Ba3As3P3N8O6 in P1 / HSE06 / avg. distance from As to its 4 NNs 1.755 Å
CaSnTe2 (calcium tin telluride) in P4/mmm, tetragonal / PET-OMat-S (machine-learned potential) / elastic modulus C44 11.71 GPa / Poisson's ratio (Voigt–Reuss–Hill average) 0.265 / isotropic aggregate VP 3.567 km/s / polycrystalline transverse sound velocity 2.018 km/s / θD from elastic constants 208.3 K
B2La2NiPdRh4 in I4/mmm, tetragonal, [001] axis strained uniaxially by -1.5% / r2SCAN / min. optical phonon freq. at Γ (imag. as negative) 42.00 cm-1
BaGeLi2O4 in I-42m, tetragonal / SevenNet-l3i5 (machine-learned potential) / elastic modulus C44 29.83 GPa / Poisson's ratio (Voigt–Reuss–Hill average) 0.306 / isotropic aggregate VP 5.161 km/s / polycrystalline transverse sound velocity 2.730 km/s / θD from elastic constants 381.2 K
intermetallic NbCo2Zn in Fm-3m, cubic, +1.2% isotropic strain within the (001) plane / r2SCAN / near-Fermi-level density of states (DOS, window half-width ≈ 0.2 eV) 0.489 states/eV per atom / average Fermi velocity 2.890 10⁵ m/s / DOS spin polarization near EF 62.97 % / maximum atom-resolved spin moment 0.804 μ_B / total energy per atom referenced to zero strain 2.573 meV atom⁻¹ / average of the two in-plane principal stresses (tension taken as positive) 2.765 GPa
HgZn2Te3 in P3m1 / r2SCAN / ΔEf -0.42 eV/atom
MgMn2Au3 in P4/mmm / r2SCAN+rVV10 (remark: not the ground state) / magnetization M 1.44 Bohr magnetons per atom
In2Ga2Al3As7 in R3m / PBEsol / ΔEf -0.31 eV/atom
HfTiSe4 (hafnium titanium selenide) in P2/m, monoclinic, -1% isotropic strain within the (100) plane / r2SCAN+D3(BJ) / min. optical phonon freq. at Γ (imag. as negative) -51.88 cm-1
intermetallic Mn3Co4Zn in R-3m, rhombohedral / PBEsol / polycrystalline transverse sound velocity 3.358 km/s / θD from elastic constants 503.0 K
Mn3Pb in Fm-3m / HISS (remark: not the ground state) / magnetization M 3.52 Bohr magnetons per atom
C3NbSiW in P3m1, trigonal, +0.8% isotropic strain within the (10-10) plane / r2SCAN / unit cell dimension c 8.538 Å / D_calc 7.526 g/cc / ⟨dNN⟩ 1.983 Å / min. Nb–1NN distance 2.058 Å / longest center-to-vertex distance in the Nb coordination polyhedron 2.107 Å / strain component in the direction normal to (10-10) -0.555 %
SiO2 (silica) in I-42d, tetragonal, [110] axis strained uniaxially by +2% / r2SCAN / cell volume per atom 15.2 Å³ per atom; vs experiment: unstrained SiO2 (P3221): volume 12.55 Å³/atom (diffraction)
MgSe2 in Pnnm / HISS+SOC / min. optical phonon freq. at Γ (imag. as negative) 58.58 cm-1
Ti6AlSi (titanium aluminum silicide) in P-6m2, hexagonal / r2SCAN+SOC / ΔEf -0.40 eV/atom
MgZnTe2 (magnesium zinc telluride) in I-42d, tetragonal / LDA (remark: doubtful: it includes the strain energy of another functional's geometry) / ΔEf -0.59 eV/atom
Ba2GaTaO6 (barium gallium tantalum oxide) in Fm-3m, cubic / mBJ (remark: doubtful) / hole conductivity effective mass (directional harmonic mean) 1.443 mₑ
TaW3 in Cmcm / EAM (force field) (remark: without LO-TO splitting) / highest optical phonon frequency at Γ 220 cm-1
As4Hg2SiSn in I-42m, tetragonal / r2SCAN+SOC / near-Fermi-level density of states (DOS, window half-width ≈ 0.2 eV) 0.068 states/eV per atom
GaAl3N4 (gallium aluminum nitride) in C2/m, monoclinic, under 12 GPa / HSE06 / computed smallest direct gap 5.308 eV; vs experiment: Al0.75Ga0.25N (alloy, wurtzite, P63mc): band gap 5.25 eV (film, 300 K, deep-UV photoluminescence)
TaNb5S6 (tantalum niobium sulfide) in P-31m, trigonal, ε_biax = +3% in the (0001) plane, all other strains zero / r2SCAN (remark: without LO-TO splitting) / highest optical phonon frequency at Γ 341 cm-1
Al2PSb in R3m, rhombohedral, +1.2% isotropic strain within the (0001) plane / PET-OMat-S (machine-learned potential) / cell volume per atom 25.7 Å³ per atom
MnIrCoGe (manganese iridium cobalt germanide) in F-43m, cubic, under 3 GPa / PBEsol+DMFT / largest persistent d-electron local moment in the paramagnet 3.571 μ_B / largest instantaneous d-shell moment m_inst 3.726 μ_B
BaLa2InN (barium lanthanum indium nitride) in P4/mmm, tetragonal / PET-OMat-S (machine-learned potential) / K0 47 GPa
CaRhP in P-6m2 / PBEsol / ΔEf -0.98 eV/atom
Br2Pb2Te in R-3m, rhombohedral, keeping the Pb2SeBr2 lattice / HISS / computed E_gap 2.40 eV
Au3SbSeTe3 in R3m, rhombohedral / vdW-DF3-opt1 / ΔEf 0.06 eV/atom
Ti2N2O in I4/mmm / LDA / cell volume per atom 13.7 Å³ per atom
intermetallic Mo4IrPt3 in Amm2, orthorhombic / r2SCAN / near-Fermi-level density of states (DOS, window half-width ≈ 0.2 eV) 0.545 states/eV per atom
Zr2SnS6 (zirconium tin sulfide) in C2/m, monoclinic / rVV10 / ΔEf -1.27 eV/atom
O6SiSnZn2 in R3, rhombohedral / PBEsol / cell volume per atom 10.1 Å³ per atom
Rb4PbP2 (rubidium lead phosphide) in R-3m, rhombohedral / r2SCAN+SOC / cell volume per atom 42.7 Å³ per atom